Calculated properties

zinc-blende TeZn | PET-OMAD-S (machine-learned potential) | isotropic shear modulus μ (Hill approximation) 23.59 GPa | isotropic Young's modulus in the Voigt–Reuss–Hill (VRH) scheme 61.02 GPa | elastic tensor component C11 69.13 GPa | elastic tensor component C12 39.12 GPa | elastic tensor component C44 31.96 GPa | highest Γ-point phonon frequency of the simulation cell 184.1 cm^-1 [measured: shear modulus = 23 GPa (polycrystal, 298 K), Young's modulus = 61.1 GPa, C11 = 71.5 GPa (cubic, single crystal, 298 K), C12 = 40.8 GPa (zincblende, 298 K), C44 = 31.15 GPa (cubic, single crystal, 298 K, constant E)]
AlCu (P63/mmc) | MACE-MPA-0 (machine-learned potential) | isotropic shear modulus μ (Hill approximation) 53.09 GPa | isotropic Young's modulus in the Voigt–Reuss–Hill (VRH) scheme 138.8 GPa | elastic tensor component C11 175.2 GPa | elastic tensor component C12 81.48 GPa | elastic tensor component C13 84.65 GPa | elastic tensor component C33 238.5 GPa [measured: AlCu (body-centred orthorhombic): Young's modulus = 138 GPa]
wurtzite AsB (P63mc) | PET-OMAD-S (machine-learned potential) | isotropic shear modulus μ (Hill approximation) 105.8 GPa | isotropic Young's modulus in the Voigt–Reuss–Hill (VRH) scheme 253.8 GPa | elastic tensor component C11 293.5 GPa | elastic tensor component C12 81.54 GPa | elastic tensor component C13 42.99 GPa | elastic tensor component C33 347.2 GPa [measured: AsB (cubic, F-43m): Young's modulus = 388 GPa (single crystal); AsB (zinc blende, F-43m): shear modulus = 128 GPa (single crystal, from measured elastic constants)]
ordered Mg0.5Zn0.5Se (R-3m), uniaxial strain ε = -2.4% along [0001] | DFT (PBEsol) | isotropic shear modulus μ (Hill approximation) 34.70 GPa | isotropic Young's modulus in the Voigt–Reuss–Hill (VRH) scheme 90.49 GPa | elastic tensor component C11 124.1 GPa | elastic tensor component C12 56.04 GPa | elastic tensor component C13 49.01 GPa
BaH2 (Fm-3m) | DFT (PBEsol) | isotropic shear modulus μ (Hill approximation) 17.77 GPa | isotropic Young's modulus in the Voigt–Reuss–Hill (VRH) scheme 44.67 GPa | elastic tensor component C11 50.84 GPa | elastic tensor component C12 20.56 GPa | elastic tensor component C44 19.77 GPa
N2SiZn (R-3m), uniaxial strain ε = +3% along [1-100] | DFT (PBEsol) | isotropic shear modulus μ (Hill approximation) 117.4 GPa | isotropic Young's modulus in the Voigt–Reuss–Hill (VRH) scheme 301.3 GPa | E(ε) − E(0) 9.938 meV/atom | uniaxial tensile stress (negative in compression) 12.55 GPa | ν_VRH 0.283
ordered Sc0.25Al0.75N (Cm) | PET-OMAD-S (machine-learned potential) | isotropic shear modulus μ (Hill approximation) 77.70 GPa | isotropic Young's modulus in the Voigt–Reuss–Hill (VRH) scheme 203.1 GPa | highest Γ-point phonon frequency of the simulation cell 729.7 cm^-1 | ν_VRH 0.307 | longitudinal sound velocity vl (polycrystalline) 9.151 km/s | transverse acoustic velocity vT in polycrystalline form 4.830 km/s
β-cristobalite O2Si (I-42d), under biaxial strain of -1.5% in the (001) plane | DFT (PBEsol) | isotropic shear modulus μ (Hill approximation) 29.23 GPa | isotropic Young's modulus in the Voigt–Reuss–Hill (VRH) scheme 62.91 GPa | elastic tensor component C11 80.55 GPa | elastic tensor component C12 -35.35 GPa | elastic tensor component C13 16.75 GPa [measured: unstrained O2Si (amorphous): Young's modulus = 73 GPa (bulk); unstrained O2Si (amorphous, fused quartz): shear modulus = 31 GPa (293 K)]
AgSn3 (P-6m2) | PET-OMat-S (machine-learned potential) | isotropic shear modulus μ (Hill approximation) 12.42 GPa | isotropic Young's modulus in the Voigt–Reuss–Hill (VRH) scheme 34.47 GPa | elastic tensor component C11 71.32 GPa | elastic tensor component C12 48.08 GPa | elastic tensor component C13 37.83 GPa | elastic tensor component C33 72.19 GPa
ZrTi2TaN4 (P4mm) | MACE-MPA-0 (machine-learned potential) | isotropic shear modulus μ (Hill approximation) 110.9 GPa | isotropic Young's modulus in the Voigt–Reuss–Hill (VRH) scheme 291.8 GPa | elastic tensor component C11 439.1 GPa | elastic tensor component C12 249.2 GPa | elastic tensor component C13 156.6 GPa | elastic tensor component C33 393.9 GPa
AlBN2 (P-4m2) | DFT (PBEsol) | isotropic shear modulus μ (Hill approximation) 178.3 GPa | isotropic Young's modulus in the Voigt–Reuss–Hill (VRH) scheme 437.7 GPa | highest Γ-point phonon frequency of the simulation cell 937.6 cm^-1 | ν_VRH 0.227 | longitudinal sound velocity vl (polycrystalline) 12.22 km/s | transverse acoustic velocity vT in polycrystalline form 7.256 km/s
Cu6PtRh (P-6m2) | MACE-MPA-0 (machine-learned potential) | isotropic shear modulus μ (Hill approximation) 47.54 GPa | isotropic Young's modulus in the Voigt–Reuss–Hill (VRH) scheme 129.2 GPa | elastic tensor component C11 222.7 GPa | elastic tensor component C12 139.9 GPa | elastic tensor component C13 96.28 GPa | elastic tensor component C33 262.9 GPa